DFT results

* BiScGeO5 (#15): DFT-HSE06 computed lowest direct bandgap 3.83 eV, computed band gap with SOC 3.39 eV, computed direct band gap with SOC 3.46 eV
* La5U2S12 (#12): DFT-HSE06 computed lowest direct bandgap 0.18 eV
* C10H20Br2GeS4 (#13): r²SCAN+rVV10 computed lowest direct bandgap 3.27 eV
* C14H11LiO4 (#2): r²SCAN+rVV10 computed lowest direct bandgap 3.72 eV
* KHgF (#129): DFT-HSE06 computed lowest direct bandgap 1.84 eV, computed band gap with SOC 1.43 eV, computed direct band gap with SOC 1.69 eV
* Tl3Bi2PuS6 (#12): DFT-HSE06 computed lowest direct bandgap 1.70 eV
* tellurium dioxide (TeO2) (#5): GW (G0W0@r²SCAN) computed lowest direct bandgap 4.80 eV, QP renormalization factor Z_VBM 0.76, Z factor at the conduction band edge 0.81, computed band gap with SOC 4.68 eV, computed direct band gap with SOC 4.76 eV [expt.: TeO2 (P41212): band gap 3.58 eV (powder, 295 K, diffuse reflectance); TeO2 (alpha-TeO2 (paratellurite), P41212): smallest direct gap 3.79 eV (powder, diffuse reflectance spectroscopy)]
* C4H16ClN8NpO6 (#15): DFT-HSE06 computed lowest direct bandgap 4.24 eV
* antimony thiophosphate (SbPS4) (#2): DFT-HSE06 computed lowest direct bandgap 2.75 eV, computed band gap with SOC 2.69 eV, computed direct band gap with SOC 2.69 eV
* BiInBr6 (#5): r²SCAN+rVV10 computed lowest direct bandgap 3.23 eV, computed band gap with SOC 2.43 eV
* Ag2BiAlS4 (Pmn21): DFT-HSE06 computed lowest direct bandgap 2.27 eV, computed band gap with SOC 1.66 eV, computed direct band gap with SOC 1.81 eV
* HgZn2Te3 (#9): GW (G0W0@r²SCAN) computed lowest direct bandgap 1.56 eV, QP renormalization factor Z_VBM 0.77, Z factor at the conduction band edge 0.79, computed band gap with SOC 1.30 eV, computed direct band gap with SOC 1.30 eV
* Sr3W5N12 (#230): DFT-r2SCAN computed lowest direct bandgap 1.19 eV, computed band gap with SOC 1.14 eV
* C17H13F3O2S (P-1): DFT-HSE06 computed lowest direct bandgap 3.55 eV, computed band gap with SOC 3.50 eV
* Sr3BiMn2Ti2O12 (C2/m): r²SCAN+U computed lowest direct bandgap 1.32 eV, computed band gap with SOC 1.20 eV
* K2Cd2SnTe4 (#12): DFT-HSE06 computed lowest direct bandgap 1.73 eV, computed band gap with SOC 1.43 eV, computed direct band gap with SOC 1.69 eV